[PBE] ordered Zr₀.₅Ti₀.₅Si₂ [F222]: cell volume per atom = 15.5 Å³ per atom
[r²SCAN] Na4FeO3 [Cc]: net magnetic moment μ = 0.50 μ_B/atom
[PBEsol] epsilon-FeSi, -0.8% axial strain in the [111] direction: lowest zone-centre optic mode frequency (negative when imaginary) = 213.5 cm-1
[PBEsol] GaMgInO₄ [R3m], pressure: 7.5 GPa (remark: doubtful): orientationally averaged effective hole mass (harmonic average) = 2.469 m₀
[WC] ordered Zr₀.₃₇₅Hf₀.₆₂₅Si [Pmm2], pressure: 2 GPa: DOS near EF (about ±0.4 eV) = 0.470 states/eV per atom
[r²SCAN] Sr₃Si₂P₄ [C2/c]: lowest zone-centre optic mode frequency (negative when imaginary) = 68.02 cm-1
[PBEsol] Lu4Ag2LiCuS8 [Cm], -2.25% biaxial strain in the (001) plane, other dimensions held: mean nearest-neighbour distance = 2.382 Å, smallest first-neighbour distance of silver = 2.382 Å, largest Ag–ligand distance in the first coordination shell = 2.510 Å
[PBEsol] Sc₂InAlN₄ [P2/m]: calculated density = 5.489 g/cm³, mean nearest-neighbour distance = 2.178 Å, lattice constant a = 5.351 Å, b lattice parameter = 3.158 Å, lattice parameter c = 5.469 Å, β (conventional cell) = 109.6 °
[SevenNet-l3i5 (machine-learned potential)] LiNi₂Si [P6₃/mmc]: GH = 53.28 GPa, Hill-averaged Young's modulus = 140.5 GPa, c11 = 246.2 GPa, c12 = 115.8 GPa, c13 = 78.53 GPa, c33 = 161.3 GPa
[PBEsol] Pb₂HfSnO₆ [P4/mmm]: effective mass of electrons = 0.27 m₀
[MACE-MPA-0 (machine-learned potential)] scrutinyite-type SnO₂: lowest zone-centre optic mode frequency (negative when imaginary) = 133.3 cm-1
[MACE-MPA-0 (machine-learned potential)] ScGdO3 [P3m1]: cell volume per atom = 13.0 Å³ per atom [measured: ScGdO3 (Pnma): volume = 12.47 Å³/atom (diffraction)]
[SevenNet-0 (machine-learned potential)] SnGeO₂Se₂ [Cmmm] (remark: doubtful: it relaxed to a cell whose proportions differ from the given one's by over 8%): E_f = -0.65 eV per atom
[LDA] Co4Ni3Cu [Pmmm], at 2 GPa: largest Cu–ligand distance in the first coordination shell = 2.450 Å, ΔV/V0 = -0.790 %
[r²SCAN] Ga₃V₃N₈ [P6̄], -1.6% axial strain in the [112̄0] direction: total energy per atom referenced to zero strain = 1.247 meV atom⁻¹, σ_uniaxial (tensile > 0) = -1.893 GPa
[HSE06@PBE] BaFBr [F-43m], at 4 GPa: calculated energy band gap = 7.38 eV [measured: BaFBr (P4/nmm) at ambient pressure: optical gap = 7.6 eV (excitation spectrum threshold)]